Simulation summary

* sodium bismuth selenide NaBiSe2 [R-3m]: PBEsol volume 26.4 Å³/atom
* InAsSSe3 [P1]: PBEsol volume 27.1 Å³/atom
* La2S2Te [Immm]: PET-OMAD-S (machine-learned potential) volume 35.3 Å³/atom
* Mg2Ru3In [Cmmm]: BEEF-vdW volume 16.1 Å³/atom
* Sc3As2S [Immm], 15 GPa: PET-MAD-S 1.6 (machine-learned potential) volume 17.1 Å³/atom
* Cs2KRbPt2C4 [Cm]: PET-OMat-S (machine-learned potential) volume 28.1 Å³/atom
* Sr2SiAl7 [P-4m2]: PBEsol volume 21.5 Å³/atom
* sodium strontium lanthanum selenide NaSr2LaSe4 [P2/m]: r2SCAN+SOC volume 29.6 Å³/atom
* Na2CsNbO4 [I-42m], -1% biaxial strain in the (001) plane: r2SCAN+D3(BJ) volume 17.4 Å³/atom
* Zn2GaNO2 [Cmc21]: PBEsol+U volume 11.0 Å³/atom
* indium lithium iodide In4LiI5 [R-3m]: BEEF-vdW volume 42.0 Å³/atom
* VRu2Zn [P4/mmm]: r2SCAN volume 13.3 Å³/atom
* Sr3AlO [Pm-3m]: r2SCAN volume 27.6 Å³/atom
* copper thallium selenide CuTlSe2 [P-4m2]: PET-OMAD-S (machine-learned potential) volume 25.1 Å³/atom [measured: CuTlSe2 (I-42d): volume 24.81 Å³/atom (diffraction)]
* La-Pd-Al compound LaPd2Al3 [P6/mmm]: MACE-MPA-0 (machine-learned potential) volume 19.0 Å³/atom [measured: volume 18.51 Å³/atom (diffraction)]
* strontium gold phosphide SrAu2P [I-4m2]: PBEsol volume 22.4 Å³/atom
* Mo-Co compound MoCo2 [Cmcm], 15 GPa: HISS+SOC volume 11.2 Å³/atom
* W-Ni-Al compound WNi2Al3 [P4/mmm]: OFR2 volume 12.8 Å³/atom
* ZrSn2S2Se4 [P3m1], +1.2% uniaxial strain along [0001]: LDA volume 23.5 Å³/atom
* Sn3Si2C3 [Fmm2]: HSE06 volume 17.5 Å³/atom
* cesium silver fluoride CsAg2F3 [Immm]: WC volume 17.9 Å³/atom
* Mn-Co-Ru-Bi compound Mn3CoRu5Bi3 [Imm2]: r2SCAN volume 15.7 Å³/atom
* francium barium fluoride FrBaF3 [R3c]: PBEsol volume 24.7 Å³/atom
* BeCN2 [I-4m2], +2% uniaxial strain parallel to [001]: PET-OMat-S (machine-learned potential) volume 9.7 Å³/atom
* Ti2TaAl3 [Cmmm]: HSE06 volume 16.1 Å³/atom
* gallium copper oxide GaCuO2 [C2/m]: PBEsol (remark: doubtful: it relaxed to a cell whose proportions differ from the given one's by over 8%) volume 10.9 Å³/atom [measured: GaCuO2 (R-3m): volume 11.32 Å³/atom (diffraction)]
* Pt-Rh-Ti compound PtRh4Ti5 [P4/mmm]: PBEsol volume 14.7 Å³/atom
* Al3P2Sb [I-4m2], biaxial ε∥ = +2%, (001) plane: r2SCAN volume 23.6 Å³/atom
* Ag2PbTiS2Se2 [C2]: PBEsol volume 23.3 Å³/atom
* C5H3ClN2O2 [P1]: vdW-DF3-opt1 volume 10.8 Å³/atom [measured: volume 11.50 Å³/atom (100 K, diffraction)]
* lanthanum gold aluminum silicide La3AuAl3Si2 [P-62m]: r2SCAN volume 22.7 Å³/atom
* ZrPtS2Se2 [C2/m]: r2SCAN+rVV10 volume 22.9 Å³/atom